{"formula": "Sr6Cu5AgZn6", "sg": "P-6", "xc": "DFT (r2SCAN)", "volume [Å³/atom]": 22.7}
{"formula": "cubic SnCa6SiNF", "sg": "F-43m, cubic", "xc": "PET-MAD-S 1.6 (machine-learned potential)", "volume [Å³/atom]": 22.6}
{"formula": "orthorhombic ZrSe5", "sg": "Cmcm, orthorhombic", "xc": "PET-OMAD-S+D3(BJ) (machine-learned potential)", "volume [Å³/atom]": 23.5}
{"formula": "tetragonal ZnMg2O3", "sg": "P4/nmm, tetragonal", "xc": "DFT (r2SCAN)", "volume [Å³/atom]": 9.4}
{"formula": "Ta6IrRh", "sg": "Pm-3", "xc": "PET-OMat-S (machine-learned potential)", "volume [Å³/atom]": 17.2}
{"formula": "Ca5LaN4", "sg": "C2/m", "xc": "MACE-MPA-0 (machine-learned potential)", "volume [Å³/atom]": 20.2}
{"formula": "orthorhombic BeGeN2", "sg": "Pna21, orthorhombic", "xc": "DFT (r2SCAN)", "volume [Å³/atom]": 9.2}
{"formula": "monoclinic Mg2Ge2Sb3As", "sg": "C2, monoclinic", "xc": "PET-OMat-S+D3(BJ) (machine-learned potential)", "volume [Å³/atom]": 29.3}
{"formula": "monoclinic Co2Lu3YMg3", "sg": "Pm, monoclinic", "xc": "DFT (PBEsol)", "volume [Å³/atom]": 22.0}
{"formula": "rhombohedral WNb2TaC4", "sg": "R3m, rhombohedral", "xc": "DFT (PBEsol)", "volume [Å³/atom]": 10.8}
{"formula": "orthorhombic Sr2GeO4", "sg": "Fddd, orthorhombic", "xc": "DFT (PBEsol)", "volume [Å³/atom]": 15.8}
{"formula": "rhombohedral RhPdSe3", "sg": "R-3, rhombohedral", "xc": "DFT (r2SCAN)", "volume [Å³/atom]": 19.8}
{"formula": "monoclinic GaAl3Sb4O16", "sg": "C2, monoclinic", "xc": "SevenNet-l3i5 (machine-learned potential)", "volume [Å³/atom]": 10.6}
{"formula": "face-centered cubic La", "xc": "DFT (r2SCAN)", "volume [Å³/atom]": 36.7, "measured": "volume 37.30 Å³/atom (diffraction)"}
{"formula": "hexagonal Sr3Na3P2Sb", "sg": "P-62m, hexagonal", "xc": "DFT (r2SCAN)", "volume [Å³/atom]": 27.3}
{"formula": "rhombohedral Ni9Zr2Y", "sg": "R-3m, rhombohedral", "xc": "DFT (PBEsol)", "volume [Å³/atom]": 13.2}